SCAN+rVV10 gives Tl3ClBr2 [P-3m1] a volume of 34.6 Å³ per atom. DFT (PBEsol) gives cubic Na3SbSe4 [I-43m] a volume of 25.4 Å³ per atom. When it is measured, the volume is 26.38 Å³/atom (diffraction). hybrid DFT (HSE06) gives orthorhombic SrNiPdAlSi [Pma2] a formation enthalpy of -0.64 eV per atom. DFT (LDA) gives orthorhombic W₃MoS₈ [Imm2] (remark: doubtful) a CBM effective mass of 0.58 m_e.